We ran optB88-vdW on a neutral S vacancy in Pt2SSe3 (P3m1) (24-atom cell, from the pure elements) (remark: doubtful: it includes the strain energy of another functional's geometry) and found that its formation energy is 2.0 eV.
We ran DFT (r2SCAN) on the (100) ZrSiS surface (P4/nmm) (film thickness 8.8 Å) and found that its surface energy is 1.8 J/m².
When karrooite (MgTi<sub>2</sub>O<sub>5</sub>) is calculated with hybrid DFT (HSE06), the calculated band gap is 4.4 eV. When it is measured, the band gap is 3.4 eV (pseudobrookite).
When the (010) Al<sub>3</sub>InP<sub>2</sub>Sb<sub>2</sub> surface (Cm) (film thickness 10.6 Å) is calculated with HSEsol, the calculated band gap is 1.4 eV.
When VN (P6<sub>3</sub>/mmc) is calculated with DFT (LDA), the density of states within about 0.4 eV of the Fermi level is 0.514 states/eV per atom.
When the (001) Ge-III surface (slab thickness 7.2 Å, H-passivated) is calculated with hybrid DFT (HSE06), the calculated smallest direct gap is 2.111 eV.
We ran r2SCAN+rVV10 on Ti<sub>2</sub>PtPdSi<sub>2</sub> (Pmn2<sub>1</sub>) (remark: doubtful: it includes the strain energy of another functional's geometry) and found that its formation energy is -1.0 eV per atom.
When the (10-10) surface of Zr2CN (R-3m) (5.7 Å film) is calculated with DFT-PBE, the mean distance to the nearest neighbour is 2.102 Å, the distance between the film's outermost nuclei is 4.287 Å and the shortest distance between two atoms is 2.063 Å.
When ordered AlP<sub>0.5</sub>As<sub>0.5</sub> (R3m) is calculated with AM05, the hole mass (harmonic mean over directions) is 0.281 m_e.
When the (010) WVO<sub>4</sub> surface (Cmmm) (film thickness 13.7 Å) is calculated with DFT-PBE, the mean distance to the nearest neighbour is 1.951 Å, the distance between the film's outermost nuclei is 13.19 Å and the shortest distance between two atoms is 1.856 Å.
We ran EAM (force field) on the (11-20) Cu<sub>4</sub>Al<sub>3</sub> surface (R-3m) (film thickness 5.4 Å) and found that its surface energy is 1.2 J/m².
We ran PBE0@PBE on WMoS2Se2 (P-6m2) and found that its calculated widest gap near the Fermi level is 1.986 eV and its calculated gap between filled and empty levels is 1.986 eV. As measured, WMoS2Se2 (alloy, P63/mmc) has an optical gap of 1.74 eV (nanostructure, UV-Vis absorbance).
When Tl (Im-3m) is calculated with r2SCAN+D3(BJ), the bulk modulus is 35 GPa. Experimentally, Tl (hcp, P63/mmc) has a bulk modulus of 35.9 GPa.
We ran WC on tetragonal SrZrO<sub>3</sub> (I4/mcm) and found that its calculated band gap is 3.6 eV.
We ran HSE06@PBE on the neutral S vacancy (VS) (site 2 of 3) in Pb<sub>7</sub>S<sub>6</sub>Se (C2/m) (simulation box of 28 atoms) and found that its calculated widest gap near the Fermi level is 0.580 eV and its calculated gap between filled and empty levels is 0.580 eV.
When LiCa (P4/mmm) is calculated with AM05, the density of states within about 0.4 eV of the Fermi level is 0.917 states/eV per atom, the Drude plasma energy (mean over directions) is 5.376 eV, the Drude plasma energy (in the basal plane) is 5.375 eV, the Drude plasma energy (along c) is 5.377 eV, the resistivity times mean free path, ρλ (mean over directions) is 11.17 10⁻¹⁶ Ω m² and the resistivity times mean free path, ρλ (in the basal plane) is 11.18 10⁻¹⁶ Ω m².
When the (11-20) surface of CuPt-ordered Ga2PAs (R3m) (6.0 Å film) is calculated with PBE+D3(BJ)+SOC, the electron affinity is 4.8 eV.
We ran DFT (r2SCAN) on the (001) YNbO<sub>4</sub> surface (P2/c) (film thickness 10.6 Å) and found that its electron affinity is 3.7 eV.
When HfZr<sub>3</sub>Sn<sub>4</sub>S<sub>16</sub> (P2/m) is calculated with PW91 (remark: doubtful: the gap is so narrow that the bands may be inverted), the hole mass (harmonic mean over directions) is 0.678 m_e.
When a Ga-for-Ge substitution (GaGe) in ordered Ge<sub>0.5</sub>Si<sub>0.5</sub>S<sub>2</sub> (I-4) (1 out of 5) is calculated with DFT (r2SCAN), the largest spin moment on one atom is 0.073 μB.
We ran DFT (r2SCAN) on the neutral N vacancy (VN) (site 1 of 3) in Sc<sub>5</sub>InN<sub>6</sub> (P-3m1) (simulation box of 48 atoms) and found that its mean outward shift of the defect site's first shell of neighbours is 0.074 Å and its largest shift of a host atom is 0.079 Å.
We ran PBE+D3(BJ) on NbSnS<sub>4</sub> (P2/m) and found that its lattice constant a is 5.594 Å, its lattice constant b is 3.504 Å, its lattice constant c is 6.442 Å, its density is 4.470 g/cm³, its mean distance to the nearest neighbour is 2.492 Å and its β of the conventional cell is 90.70 °.
When the (001) CdCl<sub>2</sub> surface (Pnnm) (film thickness 5.8 Å) is calculated with DFT (LDA), the electron affinity is 5.2 eV.
We ran DFT-PBE on Na<sub>3</sub>ClI<sub>2</sub> (P-3m1) and found that its lattice constant a is 4.425 Å, its lattice constant c is 10.85 Å, its density is 3.234 g/cm³, its mean distance to the nearest neighbour is 3.095 Å and its shortest distance between two atoms is 2.978 Å.